C18H16N2O4 (P-1): theory against experiment

Volume. Calculations give 9.14 Å³/atom with r2SCAN+rVV10, 9.353 Å³/atom with PET-OMat-S+D3(BJ) (machine-learned potential), 9.349 Å³/atom with r2SCAN+D3(BJ)-ATM, 9.515 Å³/atom with HSE06+D3, 9.243 Å³/atom with r2SCAN+D3(BJ) and 9.314 Å³/atom with rVV10. Measurements give 9.92 Å³/atom (293 K, diffraction).